CoRh in P4/mmm | DFT (PBE) | D(E) averaged from about 0.2 eV below to about 0.2 eV above EF: 1.269 states/eV per atom | spin polarization ratio near the Fermi energy: -29.25 % | largest single-site spin moment (m_max): 1.740 μB
(100) NbO4Ti surface in I-4m2, #119, 7.8 Å slab | DFT (PBEsol) | D(E) averaged from about 0.2 eV below to about 0.2 eV above EF: 0.177 states/eV per atom
(010) VW3 surface in Cmmm, #65, 6.7 Å slab | r²SCAN+SOC | D(E) averaged from about 0.2 eV below to about 0.2 eV above EF: 0.927 states/eV per atom
(0001) CuZn3 surface in P63/mmc, #194, 8.6 Å slab | DFT (PBE) | D(E) averaged from about 0.2 eV below to about 0.2 eV above EF: 0.266 states/eV per atom
Ge4Si2Ta3 in C2, #5 | optB86b-vdW | D(E) averaged from about 0.2 eV below to about 0.2 eV above EF: 0.391 states/eV per atom
AlSiY in Cmcm, #63 | WC | D(E) averaged from about 0.2 eV below to about 0.2 eV above EF: 0.280 states/eV per atom
(111) Ru3Sb surface in Pm-3m, #221, 9.0 Å slab | DFT (r2SCAN) | D(E) averaged from about 0.2 eV below to about 0.2 eV above EF: 1.532 states/eV per atom
MnPSe3 in C2/m | rev-vdW-DF2 | D(E) averaged from about 0.2 eV below to about 0.2 eV above EF: 0.404 states/eV per atom | spin polarization ratio near the Fermi energy: 51.42 % | largest single-site spin moment (m_max): 4.015 μB [measured: MnPSe3 (R-3): ordered moment 4.67 μB (for Mn, give or take 0.15, at 15 K, by neutron total scattering, on a powder)]